Computed values

When cubic SrLaMnAlO6 (space group F-43m, No. 216) is calculated with r2SCAN+rVV10, the rigidity modulus is 131 GPa and the Young's modulus (Y) is 322 GPa. We ran DFT (r2SCAN) on Ba3Al12S20 (space group Pm) and found that its bulk elastic modulus is 36 GPa. We ran DFT (r2SCAN) on trigonal NdGeTaO6 (space group P312, No. 149) and found that its mean atomic volume is 12.9 Å³/atom. When tetragonal Li2ZnSnS4 (space group I-4, No. 82) is calculated with r2SCAN+rVV10, the density ρ is 3.22 g/cm3, the ΔE vs. competing phases is -4 meV per atom and the E_coh is 3.62 eV/atom. In experiments on Li2ZnSnS4 (phase not stated), the density is 3.173 g/cm³ (calculated from X-ray cell). We ran r2SCAN+rVV10 on trigonal InSnNb2S4 (space group P3m1, No. 156) and found that its density ρ is 5.45 g/cm3, its ΔE vs. competing phases is 74 meV per atom, its E_coh is 4.96 eV/atom and its electronic density of states at the Fermi level N(E_F) is 0.44 per eV per atom. We ran r2SCAN+rVV10 on tetragonal Ba4As2Te(100) surface (space group I-42d, No. 122) and found that its IP is 3.72 eV. We ran DFT (r2SCAN) on hexagonal CaLa2Ga6 (space group P6/mmm, No. 191) and found that its bulk elastic modulus is 66 GPa. We ran DFT (r2SCAN) on Ti2Ta14WSi4B18 (space group Cmmm) and found that its density ρ is 12.05 g/cm3, its ΔE vs. competing phases is 35 meV per atom, its E_coh is 7.44 eV/atom and its electronic density of states at the Fermi level N(E_F) is 0.19 per eV per atom. We ran DFT (r2SCAN) on interstitial O in Ti2Si (space group P63/mmc) and found that its E_b of one added O atom is 2.88 eV, its volume change on inserting one O atom is 8.6 Å³ and its difference in total cell magnetic moment (with minus without one interstitial O atom) is 0.00 Bohr magnetons. When orthorhombic RbAl7O2N6(010) surface (space group Cmc2_1, No. 36) is calculated with band alignment in G0W0 (on r2SCAN's bands), the ionisation energy of the most stable surface (G₀W₀) is 2.79 eV and the G0W0 electron affinity is -3.04 eV. We ran DFT (r2SCAN) on cubic Ca6SnO8(211) surface (space group Fm-3m, No. 225) and found that its r2SCAN molecular adsorption energy of CH4 is -0.31 eV. When orthorhombic Zn2SnSiN4 (space group Pmn2_1, No. 31) is calculated with hybrid DFT (HSE06), the calculated E_g^dir is 2.59 eV and the calculated fundamental gap including spin–orbit effects is 2.59 eV. When a neutral C vacancy in NpZrC2 (space group R-3m) is calculated with DFT (r2SCAN), the change in total cell magnetization due to one vacancy is 1.77 Bohr magnetons. We ran DFT (r2SCAN) on rhombohedral Li2Mg2O3 (space group R-3m, No. 166) and found that its density ρ is 3.03 g/cm3, its ΔE vs. competing phases is 26 meV per atom and its E_coh is 4.68 eV/atom. When orthorhombic Ga2SeS2 (space group Cmc2_1, No. 36) is calculated with G0W0@r2SCAN (with r2SCAN's spin-orbit coupling added), the calculated lowest direct energy gap at the G0W0 level including spin–orbit interaction is 2.41 eV and the calculated minimum direct gap minus fundamental gap from G0W0 with spin-orbit coupling is 0.04 eV. When triclinic ReTe2 (space group P-1, No. 2) is calculated with r2SCAN+rVV10, the density ρ is 9.40 g/cm3, the ΔE vs. competing phases is 60 meV per atom and the E_coh is 4.44 eV/atom. Measurements on ReTe2 (orthorhombic, Pbca) find a density of 9.712 g/cm³ (calculated from lattice constants). We ran DFT (r2SCAN) on tetragonal Mg29O28 (space group P4/mmm, No. 123) and found that its formation energy per atom is -2.82 eV/atom. When As on Se's site in Cu2ZnSiSe3S (space group Cm) is calculated with r2SCAN, against HSE06's band edges, the depth of the deepest CTL from the closest band edge is 0.21 eV and the dopant acceptor level above the VBM is 0.21 eV. When tetradymite (Bi2Te2S) is calculated with r2SCAN+rVV10, the formation energy per atom is -0.34 eV/atom. We ran DFT (r2SCAN) on SrAl2C2 (space group Amm2) and found that its bulk elastic modulus is 99 GPa. We ran DFT (r2SCAN) on Ruddlesden-Popper Ca3Ru2O7(100) surface (remark: on (100), with the saddle 0.95 eV below the gas) and found that its energy barrier for dissociating gaseous H2O on the surface (r²SCAN) is 0.00 eV. When orthorhombic K4NbAlAs4 (space group I222, No. 23) is calculated with r2SCAN+rVV10, the rigidity modulus is 11 GPa and the Young's modulus (Y) is 28 GPa. When SrCaFeAlO5 (space group P212121) is calculated with DFT (r2SCAN), the OER overpotential is 0.45 V, the free energy change from *OH to *O is 1.65 eV, the Gibbs free energy of OH adsorption is -0.06 eV and the unsigned offset of the step free energy ΔG(OH → O) from 1.6 eV is 0.05 eV. When rhombohedral Np2Te3 (space group R-3m, No. 166) is calculated with r2SCAN+rVV10, the maximum local magnetic moment is 3.80 Bohr magnetons, the μ_0M_s is 0.00 T and the magnetic energy difference ΔE = E_other − E_FM (lowest-energy other order) is -11 meV per magnetic atom. When orthorhombic Tm3AlO6 (space group Cmc2_1, No. 36) is calculated with DFT (r2SCAN) (remark: 4f levels left out), the calculated band gap is 5.05 eV. When a neutral O vacancy in GdAl22O34 (space group P-1) (O-rich) is calculated with DFT (r2SCAN), the formation energy is 5.93 eV. When CdTe is calculated with hybrid DFT (HSE06), the mean atomic volume is 35.5 Å³/atom. When it is measured, the volume is 34.01 Å³/atom (diffraction). When interstitial H in Cu2ZnSiS4 (space group Pmn21) is calculated with the study of a defect in DD-RSH-CAM (with r2SCAN's lattice and size correction), the depth of the defect donor level below the conduction band edge (DD-RSH-CAM functional) is 1.73 eV, the DD-RSH-CAM acceptor transition level of the defect relative to the valence band maximum is 1.68 eV, the deepest defect level from the nearest band edge (DD-RSH-CAM) is 1.68 eV and the DD-RSH-CAM formation energy of H_i⁺ at the VBM referenced to H2 gas is 0.59 eV. We ran DFT (r2SCAN) on orthorhombic Nb2C (space group Pnnm, No. 58) and found that its rigidity modulus is 123 GPa and its Young's modulus (Y) is 315 GPa. We ran DFT (r2SCAN) on monoclinic GeTa16Mo8Se47 (space group Cm, No. 8) (remark: the magnetic order is undecided) and found that its maximum local magnetic moment is 0.25 Bohr magnetons and its μ_0M_s is 0.01 T. We ran PBEsol against the same mixture on tetragonal Lu2InSi2 (space group P4/mbm, No. 127) (compare: mixture) and found that its formation energy with respect to competing phases (PBEsol) is 31 meV per atom. We ran hybrid DFT (HSE06) on beta-BiTaO4 and found that its calculated E_g^dir is 4.12 eV. In the lab, it shows a band gap of 3.06 eV (powder, UV-vis diffuse reflectance).